Simulation summary

Formula; Space group; System; Functional; Volume [Å³/atom]; experiment
Cu1 H2 In1 O2; P-4m2, tetragonal; under an applied pressure of 8 GPa; DFT-PBE; 10.2; -
In; P6/mmm, hexagonal; -; PET-OMAD-S (machine-learned potential); 26.2; In (I4/mmm): volume 25.49 Å³/atom (diffraction)
Bi1 Hf2 K1 O6; Pmm2, orthorhombic; under an applied pressure of 10 GPa; DFT-PBEsol; 13.3; -
NbZrO4; P-4m2; +2.4% biaxial strain in the (001) plane; DFT-PBEsol; 11.1; -
Se1 Te1 W1; P-6m2, hexagonal; +1% biaxial strain parallel to (0001); PBE+D3(BJ); 22.3; -
C5 Hf3 Nb2; I4/mmm, tetragonal; -; DFT-PBE; 12.0; -
Heusler MoCo2Si; -; -; DFT-PBEsol; 11.9; -
Co2 P1; Fm-3m, cubic; +1.5% biaxial strain parallel to (001); DFT (LDA); 11.1; unstrained Co2 P1 (Pnma): volume 10.92 Å³/atom (diffraction)
ordered W0.25Mo0.75Te2; Imm2, orthorhombic; +2% biaxial strain parallel to (010); rev-vdW-DF2; 26.1; -
antiperovskite Sc3InB; Pm-3m, cubic; under an applied pressure of 12 GPa; CHGNet 0.3.0 (machine-learned potential); 17.9; Sc3InB (Pm-3m) at ambient pressure: volume 18.96 Å³/atom (diffraction)
RuNbO4; Cmmm; -; DFT-PBE; 11.5; -
Ge1 Pb1 S6 Sn4; C2/m, monoclinic; -; DFT-r2SCAN; 24.7; -
Co2PBr; P-6m2; -1% biaxial strain in the (0001) plane; DFT-r2SCAN; 14.0; -
Rh2Sn; Pnma; +2% uniaxial strain along [010]; DFT-PBE; 16.2; unstrained Rh2Sn (Pnma): volume 15.94 Å³/atom (diffraction)
Co3 Fe2 Ni3; Pmmm, orthorhombic; +1.5% biaxial strain parallel to (001); CHGNet 0.3.0 (machine-learned potential); 11.1; -
Co4 Ge3 Nd2 Sn2; Cmcm, orthorhombic; -; DFT-PBE; 18.6; -